| Crystal | Symmetry | System | measured | Method | Remark | Result |
|---|---|---|---|---|---|---|
| monoclinic BaZrAl4Si4 | #10 | - | - | RPBE | doubtful: the k-mesh, or the interpolation on it, may be too coarse | density of states within about 0.4 eV of the Fermi energy 0.362 states/eV per atom |
| tetragonal HfO2 | #137 | (100) surface plane, 9.0 Å thick | - | r2SCAN+rVV10 | doubtful: it includes the strain energy of another functional's geometry | surface energy per unit area 2.00 J m⁻² |
| orthorhombic SiMoN2H4 | #38 | two-dimensional crystal, 1-layer | - | DFT-LDA | - | ionization energy 6.42 eV |
| GaAs | - | - | volume = 22.59 Å³/atom (diffraction) | MACE-MPA-0 (machine-learned potential) | - | atomic volume 23.6 Å^3/atom |
| WTiMo2Te8 | Cm | neutral W interstitial, 24-atom cell, from the pure elements | - | rVV10 | - | ΔE_f 1.83 eV |
| rhombohedral Li4AgF5 | #166 | Pb at the Ag position (Pb_Ag), 1 out of 4 | - | GGA-PBE | - | unit-cell edge length a 2.947 Å; lattice parameter c 39.29 Å; mean distance between the dopant and its 6 nearest neighbours 2.569 Å; volume change per atom 2.647 % |
| rocksalt HfC | #225 | (001) surface plane, 4.7 Å thick | HfC (phase not stated): mean surface energy = 2.13 J/m² (1723 K, multiphase equilibrium) | DFT-LDA | doubtful: it includes the strain energy of another functional's geometry | surface energy per unit area 2.24 J m⁻² |
| hcp Os | - | - | a = 2.734, c = 4.32 Å (299 K) | GGA-PBE | - | unit-cell edge length a 2.754 Å; lattice parameter c 4.348 Å |
| scheelite SrWO4 | I41/a | (001) surface, 8.9 Å film | - | GGA-PBEsol | - | surface energy per unit area 0.47 J m⁻² |
| chalcopyrite MgSiAs2 | I-42d | (110) surface, 6.3 Å film | - | HSEsol | - | ionization energy 5.53 eV |
| monoclinic NbWS4 | #8 | - | - | PBE+rVV10L | doubtful: it includes the strain energy of another functional's geometry | formation enthalpy -0.98 eV/atom |
| NaCl-type BaTe | - | - | - | WC | - | hole eff. mass (directional harmonic avg.) 0.364 m₀ |
| monoclinic Hf4Zr2C3N3 | #8 | B at the C position (B_C) (site 2 of 3), doped with 8.33% boron | - | GGA-PBE | - | unit-cell edge length a 17.00 Å; unit-cell parameter b 3.275 Å; lattice parameter c 5.674 Å; mean distance between the dopant and its 6 nearest neighbours 2.328 Å; volume change per atom 0.464 % |
| trigonal Hf4Al2CN | #164 | (11-20) surface plane, 6.4 Å thick | - | GGA-PBEsol | - | density of states within about 0.2 eV of the Fermi energy 0.575 states/eV per atom |
| fcc Ru | - | - | Ru (cph, P63/mmc): Young's modulus = 417 GPa; Ru (hcp, P63/mmc): shear modulus = 173 GPa (298 K, annealed) | GGA-PBEsol | - | density of states within about 0.4 eV of the Fermi energy 1.075 states/eV per atom; Voigt–Reuss–Hill shear modulus 198.2 GPa; Hill Young's modulus E_H 498.7 GPa; elastic modulus C11 520.4 GPa; elastic modulus C12 256.0 GPa; elastic modulus C44 259.9 GPa |
| orthorhombic BiNbO4 | #31 | - | BiNbO4 (phase not stated): band gap = 3.5 eV | PBEsol0 | - | calculated energy gap 3.85 eV |
| monoclinic HfSnO4 | #13 | - | - | GGA-PBE | - | atomic volume 14.3 Å^3/atom |
| L11 PtPd | - | (11-20) surface plane, 8.2 Å thick | - | revPBE | - | vacuum work function 4.94 eV |
| InSb | - | (110) surface plane, 9.2 Å thick | ionisation energy = 4.77 eV (single crystal, (110) face, 300 K, p-type, 5e14 cm-3, photoelectric emission) | MS2 | - | ionization energy 4.69 eV |
| monoclinic ordered Cs0.5Na1.5O | #12 | (100) surface plane, 6.7 Å thick | - | MACE-MPA-0 (machine-learned potential) | - | surface energy per unit area 0.17 J m⁻² |
| monoclinic CdHgBeZnS4 | #8 | - | - | GGA-PBE | - | formation enthalpy -0.59 eV/atom |
| monoclinic NaH3SeO5 | #9 | - | - | r2SCAN+D4 | - | atomic volume 11.3 Å^3/atom |
| monoclinic ordered Hf0.5Zr0.5O2 | #12 | (100) surface plane, 17.7 Å thick | - | GGA-PBE | doubtful: the cells may differ in a second way, such as a distortion that only some of them made, so their differences needn't come from the stated change | calculated energy gap 3.76 eV |
| cubic Mg3La | #225 | - | - | DFT-LDA | - | density of states within about 0.4 eV of the Fermi energy 0.511 states/eV per atom |
| PdPtS2 | Pmm2 | (110) surface, 15.1 Å film | - | GGA-PBEsol | - | ionization energy 5.46 eV |
| monoclinic Ta3Ge4Si2 | #5 | - | - | PET-OMat-S (machine-learned potential) | - | bulk elastic modulus 161 GPa |
| orthorhombic ordered Ga0.4Al0.6As | #44 | (100) surface plane, 4.1 Å thick | - | PBE0@PBE | - | ionization energy 6.26 eV |
| orthorhombic MoP2 | #36 | (010) surface plane, 16.7 Å thick | - | revPBE | doubtful: it includes the strain energy of another functional's geometry | surface energy per unit area 1.11 J m⁻² |
| Al2BP3 | Pm | - | - | HSE06@PBE | - | calculated energy gap 1.63 eV |
| L10 NiCu | P4/mmm | (110) surface, 10.5 Å film | - | GGA-PBE | doubtful | density of states within about 0.2 eV of the Fermi energy 1.436 states/eV per atom |
| Ga2BSbP2 | P1 | - | - | DFT-LDA | doubtful: the gap is so narrow that the bands may be inverted | m_e* 0.26 m₀ |
| trigonal ordered Hg0.25Zn0.75S | #156 | (11-20) surface plane, 9.6 Å thick | - | GGA-PBEsol | - | ionization energy 5.80 eV |